Simulation summary

Formula; Symmetry; Case; experimental value; Method; Remark; Result
Fe2InTaO6; #146; -; -; r2SCAN; -; mean atomic volume 11.4 Å^3/atom
Pd2BiTe; #187; +1.2% axial strain in the [1-100] direction; -; r2SCAN; -; average lateral strain -0.477 %
WVS2Te2; #187; FM; -; rev-vdW-DF2; -; E_form -0.49 eV atom⁻¹
Ta3Nb4Fe; P4/mmm; no spin; -; WC; -; electronic density of states near the Fermi level (within about 0.4 eV) 1.082 states/eV per atom
Y3IrO; R-3c; -; -; PBEsol; -; mean atomic volume 19.5 Å^3/atom
Hf3Zr3FeBi2; P-62m; -; -; LDA; -; E_form -0.37 eV atom⁻¹
LiNbPt2; #123; -; -; MACE-MPA-0 (machine-learned potential); -; E_form -0.65 eV atom⁻¹
chromium diselenide (CrSe2); -; 2D sheet; -; r2SCAN; not the ground state; lowest zone-center optical phonon frequency (negative if imaginary) 138.4 cm-1
GaVO4; C2/m; -; -; CHGNet 0.3.0+D3(BJ) (machine-learned potential); -; mean atomic volume 11.6 Å^3/atom
Au3Ni4Si; #123; at 9 GPa; -; PET-OMAD-S (machine-learned potential); -; mean atomic volume 12.3 Å^3/atom
RhNiAl2; #51; -; -; r²SCAN-L; doubtful: it includes the strain energy of another functional's geometry; E_form -0.84 eV atom⁻¹
ordered HgGeSe0.5S0.5; #42; -; -; PBEsol; -; E_form -0.12 eV atom⁻¹
Sc2CoIn8; #123; -; -; PBEsol; without LO-TO splitting; top zone-centre optical mode 214 cm-1
Ca4Zn2As2BiSb; #8; -; -; PBEsol+D3; -; m_e* 0.09 m₀
Ba2Ag2S2Se; #12; -; -; vdW-DF-cx; -; harmonic mean of the directional hole effective masses 0.722 m₀
SrFe2Ga5; #71; -; -; HSE12s; -; magnetization M 0.72 μB/atom
MgBeZn2O4; #121; -; -; MACE-MPA-0 (machine-learned potential); -; lowest zone-center optical phonon frequency (negative if imaginary) 155.1 cm-1
Ca2Pd3AgSn4; #115; -; -; r2SCAN; -; mean atomic volume 22.8 Å^3/atom
Cu2CdTiTe4; #121; -; -; r2SCAN; -; harmonic mean of the directional hole effective masses 0.476 m₀
Ba2MnP2O8; #12; -; -; r2SCAN; -; largest atomic spin magnetic moment 4.296 μB
2H-niobium diselenide; -; +3% axial strain in the [1-100] direction; -; r²SCAN+SOC; -; electronic density of states near the Fermi level (within about 0.2 eV) 0.931 states/eV per atom
Os2Fe4GaSn; #38; (010) biaxial strain, ε = +1.2%; -; LDA; -; magnetization M 1.15 μB/atom
SnSSe; P63mc; +3% biaxial strain in the (0001) plane; -; r²SCAN+D3(BJ); -; mean atomic volume 25.6 Å^3/atom
Fe2Co7Pt3; #8; (001) biaxial strain, ε = -3%; -; r2SCAN; -; "electronic density of states near the Fermi level (within about 0.4 eV) 0.792 states/eV per atom; spin polarization near the Fermi level -65.55 %; largest atomic spin magnetic moment 2.961 μB"
C6H2Br2N2O; #19; at 3 GPa; -; BLYP+D3(BJ); doubtful; harmonic mean of the directional hole effective masses 5.334 m₀
MgTiPt4Ga2; Amm2; -; -; PBEsol; -; mean atomic volume 15.2 Å^3/atom
Li2SnBr6; #162; -; -; rev-vdW-DF2; -; "calculated density 4.175 g/cm3; mean NN distance 2.668 Å; cell parameter a 6.672 Å; lattice parameter c 6.315 Å; Sn-site bond length averaged over the 6 nearest neighbours 2.654 Å"
Au5Cu3; #107; at 8 GPa; -; EAM (force field); -; mean atomic volume 14.2 Å^3/atom
CoIn3; #136; (100) biaxial strain, ε = +1.6%; -; PET-MAD-S 1.6 (machine-learned potential); -; "strain-induced change in total energy 3.822 meV atom⁻¹; mean in-plane stress σ_∥ (positive = tensile) 1.822 GPa"
ScRh4Al3; #47; -; -; MS-PBEl; -; mean atomic volume 14.1 Å^3/atom
MoF6; P-31m; at 1 GPa; MoF6 (Pnma) at ambient pressure: volume = 14.84 Å³/atom (diffraction); HSE06+D3; -; mean atomic volume 14.0 Å^3/atom
Ba2RuCoO6; #225; -; -; MACE-MPA-0 (machine-learned potential); -; "longitudinal wave speed c_L in a polycrystal 5.075 km/s; polycrystalline transverse sound velocity 2.401 km/s; Debye temperature from elastic constants 337.7 K"